Simulation summary

r²SCAN run on PdMn₂Ti₃ (space group P4/mmm) finished: frequency of the lowest Γ-point optical mode (negative values denote imaginary frequencies) = 96.16 cm⁻¹
r²SCAN run on Rb2TlPO4 (space group Imm2) finished: calculated lowest direct band-gap energy E_dir = 4.317 eV
GGA-PBEsol run on theta-Al₂O₃ (space group C2/m), -1.5% [010] uniaxial strain finished: volume per atom = 9 Å3/atom; vs experiment: unstrained Al2O3 (C2/m): volume 9.37 Å³/atom (diffraction)
GGA-PBEsol run on Rb2LiTcO4 (space group I-4) finished: volume per atom = 16 Å3/atom
rev-vdW-DF2 run on Pt₃Pd₃Nb₂ (space group C222) finished: mean density of states in a window of roughly ±0.4 eV centred on E_F = 0.551 states/eV per atom
r²SCAN run on ZnLiSbO₄ (space group I-4) (remark: doubtful) finished: hole eff. mass (directional harmonic avg.) = 4.806 mₑ
GGA-PBEsol run on Sr4ZnCdBi4 (space group Cm), +2.4% biaxial strain in the (001) plane (remark: doubtful: the gap is so narrow that the bands may be crossed or inverted) finished: calculated band gap = 0.1 eV
LDA run on MgCaSe₂ (space group R-3m) finished: frequency of the lowest Γ-point optical mode (negative values denote imaginary frequencies) = 121.4 cm⁻¹